DFT results

Crystal & Space group & System & Method & Remark & Result & observed \\
\hline
Sr4TiN4 & P-1, No. 2 & - & DD-r2SCANH with spin-orbit coupling & - & smallest vertical gap relative to the band gap E_g, both from DD-r2SCANH 0.19 eV & - \\
NiPt4 & I4/m & (121) surface & r2SCAN & - & *H2O adsorption energy ΔE from r2SCAN -0.69 eV & - \\
K3O(NO2) & I4cm, No. 108 & - & r2SCAN & - & bulk modulus B 25 GPa & - \\
TiTe3 & P21/m & - & optB86b-vdW & - & enthalpy of formation -0.51 eV/atom & - \\
Hf7ZrO16 & P-1, No. 2 & - & r2SCAN+rVV10 & - & elastic shear modulus 103 GPa; modulus of elasticity 262 GPa & - \\
Nb2S3(10-1) surface & P2_1/m, No. 11 & slab: large & RPBE & - & RPBE ΔE_ads(*H) 0.65 eV & - \\
FeNbSe3 & P21/m & - & r2SCAN+rVV10 & - & sliding barrier ΔE_slide 3.14 meV/Å²; energy barrier for interlayer sliding at the more resistant gap if two exist 3.14 meV/Å² & - \\
Mn4Fe3Al & P4/mmm, No. 123 & - & r2SCAN & - & net magnetic moment μ 0.28 μ_B/atom & - \\
RuRh16Pt7(10-1) surface & Cm, No. 8 & - & r2SCAN & - & γ_surf 2.57 J m⁻² & - \\
LiTaO3 & Pnma, No. 62 & - & HSE06 & - & calculated smallest direct gap 4.16 eV; ρ 7.57 g/cc; decomposition energy ΔE_d (compound minus competing phases) 110 meV/atom & LiTaO3 (R3c): smallest direct gap 4.9 eV (298 K), density 7.465 g/cm³ (congruent, 48.5% Li/(Li+Ta), bulk) \\
8H-ZnS & - & - & r2SCAN+rVV10 & - & average electron effective mass 0.20 mₑ & ZnS (F-43m): electron mass 0.2 m_e (infrared cyclotron resonance in pulsed fields) \\
AlGe(11-1) surface & P-1, No. 2 & - & r2SCAN & perhaps lowered by a distortion & γ_surf 0.64 J m⁻² & - \\
Cd4ZnS5 & P6_3mc, No. 186 & - & r2SCAN & - & ρ 4.64 g/cc; decomposition energy ΔE_d (compound minus competing phases) 23 meV/atom; cohesive energy E_c 2.86 eV/atom & - \\
MgGa2SnAs4 & I-4, No. 82 & - & r2SCAN+rVV10 & - & net magnetic moment μ 0.00 μ_B/atom & - \\
BaAgIn4(100) surface & Cmcm, No. 63 & - & r2SCAN & - & E_vac − E_F 3.60 eV & - \\
Ba2GeP2(110) surface & P2_1/c, No. 14 & - & r2SCAN & - & γ_surf 0.55 J m⁻² & - \\